DFT results

CdAg₂SiTe₄ (I4̄2m) was studied in DFT (PBEsol), where its lowest optical phonon at the zone centre (negative if imaginary) equals 27.40 cm⁻¹.
Within r2SCAN meta-GGA, CoTaO3 (R-3) (on the lattice of CoVO3) is found to have a lowest optical phonon at the zone centre (negative if imaginary) of 110.2 cm⁻¹.
Within HSEsol, SnPtLa (P6̄m2) (ε_biax = -3.6% in the (112̄0) plane) is found to have a lowest optical phonon at the zone centre (negative if imaginary) of 91.93 cm⁻¹.
Within r2SCAN meta-GGA, MgCd3S4 (C2/m) is found to have a lowest optical phonon at the zone centre (negative if imaginary) of 73.33 cm⁻¹.
Within MACE-MPA-0 (machine-learned potential), In₂Ag₃ (P3̄m1) is found to have a lowest optical phonon at the zone centre (negative if imaginary) of 46.12 cm⁻¹.
AuYTe₂ (R3̄m) was studied in DFT (PBEsol), where its lowest optical phonon at the zone centre (negative if imaginary) equals 40.80 cm⁻¹.
kyawthuite (SbBiO4) (C2/c) was studied in SevenNet-l3i5 (machine-learned potential), where its lowest optical phonon at the zone centre (negative if imaginary) equals 74.60 cm⁻¹.
Zn₄BeS₃Te₂ (R3m) (ε_biax = -2% in the (101̄0) plane) was studied in HSE06 hybrid DFT, where its lowest optical phonon at the zone centre (negative if imaginary) equals 33.10 cm⁻¹.
In2GeBr2I2 (C2/m) (on the lattice of In2SnBr2I2) was studied in DFT (PBEsol), where its lowest optical phonon at the zone centre (negative if imaginary) equals -78.39 cm⁻¹, its mean electronic relative permittivity equals 7.904 and its long-wavelength refractive index (mean over directions) equals 2.812.
Within DFT (PBEsol), ZrTiSi (I4/mmm) (+2.4% biaxial strain in the (001) plane) is found to have a lowest optical phonon at the zone centre (negative if imaginary) of 131.8 cm⁻¹.
Within DFT (PBEsol), NiMoTi (Fmmm) is found to have a lowest optical phonon at the zone centre (negative if imaginary) of 118.5 cm⁻¹, an electron-phonon coupling constant λ of 0.557 and an electrons' mean free path at 300 K of 2.445 nm.
In₆PAs₃Sb₂ (P3m1) was studied in DFT (PBEsol) (remark: metallic, and in good metals electrons carry most of the heat; the lattice part leaves out scattering by electrons, so may be too high), where its lowest optical phonon at the zone centre (negative if imaginary) equals 24.13 cm⁻¹, its mean lattice thermal conductivity at 300 K equals 8.461 W/(m K), its lattice thermal conductivity across the c axis at 300 K equals 9.355 W/(m K) and its mean lattice thermal conductivity at 300 K with a single isotope of each element equals 8.483 W/(m K).
Within PET-OMat-S+D3(BJ) (machine-learned potential), ordered AgGa₀.₅Al₀.₅O₂ (I4̄) is found to have a lowest optical phonon at the zone centre (negative if imaginary) of 59.65 cm⁻¹.
MgCdSn2Sb4 (I-4) was studied in SevenNet-l3i5 (machine-learned potential), where its lowest optical phonon at the zone centre (negative if imaginary) equals 28.11 cm⁻¹.
In2SiBi2 (C2/m) was studied in PET-OMat-S (machine-learned potential), where its lowest optical phonon at the zone centre (negative if imaginary) equals 25.31 cm⁻¹.
BaZnGeSi2 (I-4m2) was studied in PET-MAD-S 1.6 (machine-learned potential), where its lowest optical phonon at the zone centre (negative if imaginary) equals 107.1 cm⁻¹.
Al₂CaS₄ (R3̄m) was studied in r²SCAN+D3(BJ), where its lowest optical phonon at the zone centre (negative if imaginary) equals 58.59 cm⁻¹.
Be₂KBO₃F₂ (R32) (ε_biax = -1.5% in the (101̄0) plane) was studied in DFT (PBEsol), where its lowest optical phonon at the zone centre (negative if imaginary) equals 72.65 cm⁻¹, its mean electronic relative permittivity equals 2.241 and its long-wavelength refractive index (mean over directions) equals 1.497. In the lab, unstrained Be2KBO3F2 (R32) shows a refractive index of 1.492 (at 400 nm, in the basal plane).
Within PET-OMat-S (machine-learned potential), alpha-AuTi is found to have a lowest optical phonon at the zone centre (negative if imaginary) of 94.52 cm⁻¹.
Within DFT (PBEsol), ZnSrO₂ (R3̄m) (12 GPa) is found to have a lowest optical phonon at the zone centre (negative if imaginary) of 107.5 cm⁻¹.
bromellite (BeO) ((101̄0) plane strained biaxially by +2%, remaining dimensions unchanged) was studied in r2SCAN meta-GGA, where its lowest optical phonon at the zone centre (negative if imaginary) equals 333.4 cm⁻¹, its mean electronic relative permittivity equals 2.958 and its long-wavelength refractive index (mean over directions) equals 1.720. In experiments on unstrained BeO (bromellite (wurtzite type), P63mc), the refractive index is 1.719 (at 589 nm). In experiments on unstrained BeO (wurtzite, P63mc), the electronic permittivity is 2.95.
NiPdFe₂Mn₂ (P2/m) was studied in r2SCAN meta-GGA, where its lowest optical phonon at the zone centre (negative if imaginary) equals 86.27 cm⁻¹.
Ni₂ZrSi₂ (I4/mmm) (ε_biax = +2.4% in the (001) plane) was studied in SevenNet-l3i5 (machine-learned potential), where its lowest optical phonon at the zone centre (negative if imaginary) equals 113.6 cm⁻¹.
Within PBEsol+SOC, CsPbCO3F (P-6m2) (+0.5% biaxial strain in the (0001) plane) is found to have a lowest optical phonon at the zone centre (negative if imaginary) of -74.81 cm⁻¹.
HfTiS2Se2 (C2/m) was studied in r²SCAN+rVV10 (remark: doubtful), where its lowest optical phonon at the zone centre (negative if imaginary) equals -60.34 cm⁻¹.
TaAgPtZn (I-4m2) (on the lattice of TaRhPtZn) was studied in HSE06 hybrid DFT, where its lowest optical phonon at the zone centre (negative if imaginary) equals 128.3 cm⁻¹.
Within r2SCAN meta-GGA, PbSn5Se6 (C2/m) is found to have a lowest optical phonon at the zone centre (negative if imaginary) of -50.01 cm⁻¹.
Within MACE-MPA-0 (machine-learned potential), GaPd₃Ba₂ (Pmm2) (using the Ba₂Au₃Ga cell parameters) is found to have a lowest optical phonon at the zone centre (negative if imaginary) of 39.88 cm⁻¹.
Within r2SCAN meta-GGA, Au₃Ti₂Mg (P4/mmm) is found to have a lowest optical phonon at the zone centre (negative if imaginary) of 57.52 cm⁻¹.
Si (Ia3̄) (ε_biax = +0.5% in the (110) plane) was studied in r2SCAN meta-GGA (remark: metallic, and in good metals electrons carry most of the heat; the lattice part leaves out scattering by electrons, so may be too high), where its lowest optical phonon at the zone centre (negative if imaginary) equals 174.6 cm⁻¹, its mean lattice thermal conductivity at 300 K equals 36.43 W/(m K) and its mean lattice thermal conductivity at 300 K with a single isotope of each element equals 37.68 W/(m K). When unstrained Si (Ia-3) is measured, the thermal conductivity is 20 W/(m K) (polycrystal, 300 K, measured total).
ordered Mg₀.₇₅Zn₀.₂₅Se (Cmmm) was studied in DFT (PBEsol), where its lowest optical phonon at the zone centre (negative if imaginary) equals 45.15 cm⁻¹.
Within r²SCAN+D3(BJ)-ATM, Sr2ZrSnO6 (C2/m) is found to have a lowest optical phonon at the zone centre (negative if imaginary) of 70.60 cm⁻¹, a mean electronic relative permittivity of 4.001 and a long-wavelength refractive index (mean over directions) of 2.000.